First-principles data

SnGe3S2Se2 (Pm, monoclinic), freestanding sheet, N = 2 layers by r²SCAN+rVV10 (remark: doubtful) -> IP 5.1 eV
Ga4AlAs5 (Cm, monoclinic), neutral vacancy on the Ga sublattice (site 3 of 4), supercell size: 30 atoms, reference: pure elements by PBE -> formation energy 3.4 eV
TaSiC2 (P6_3mc, hexagonal), (11-20) slab, 8.0 Å thick film by SevenNet-l3i5 (machine-learned potential) -> surface energy γ 1.7 J/m^2
HfZr2TiN4 (Cmmm, orthorhombic) by PET-MAD-S 1.6 (machine-learned potential) -> polycrystalline shear modulus in the Voigt-Reuss-Hill approximation 136.7 GPa, E_VRH 339.3 GPa
MgSiN2, film with its surfaces parallel to the (110) planes, ~10 Å thick, indexed on the ordered crystal's axes, outermost Mg replaced by Be by LDA -> electron affinity χ 3.9 eV
hexagonal Li3P (P63/mmc) by MACE-MPA-0+D3(BJ) (machine-learned potential) -> average volume per atom 14 Å^3/atom; vs measured: volume 14.63 Å³/atom (167 K, diffraction)
ScNbSi2 (Pmn2_1, orthorhombic), (100) slab, 3.7 Å thick film by HSE06 (remark: doubtful: the step to a band edge, which was taken from another method's bands, may not hold here) -> electron affinity χ 3.9 eV
LaYNb2O8 (C2, monoclinic) by r2SCAN (remark: doubtful: it includes the strain energy of another functional's geometry) -> E_f -3.5 eV/atom
SnBiSbTe4 (R3m, rhombohedral) by r²SCAN+rVV10 -> me* 0.14 m_0
Fe2Co (Fmmm), (100) surface, 7.0 Å film by PBEsol -> mean nearest-neighbour (NN) spacing 2.357 angstrom, film thickness t from the outermost nuclear positions 5.524 angstrom, shortest interatomic contact 2.334 angstrom
GaAlN2 (P3m1, trigonal), (11-20) slab, 7.9 Å thick film by LDA (remark: doubtful: it includes the strain energy of another functional's geometry) -> surface energy γ 2.4 J/m^2
PtPdTe2Se2 (Pm), sheet, 2 layers by optB88-vdW -> electronic DOS in a window of about ±0.2 eV centered on the Fermi energy 0.320 states/eV per atom
Ga3PAs2 (Imm2, orthorhombic), (100) slab, 5.9 Å thick film by HSE06@PBE -> computed Eg (direct) 1.388 eV
AuAlSe2 (Pmn2_1, orthorhombic) by PBE+D3(BJ) -> E_f -0.4 eV/atom
RuZr, film with its surfaces parallel to the (110) planes, roughly 11 Å in thickness, outermost Ru sites occupied by Co by PBEsol -> vacuum work function 4.0 eV
γ-Ge3N4 (Fd-3m, cubic) by BLYP -> computed E_gap 2.3 eV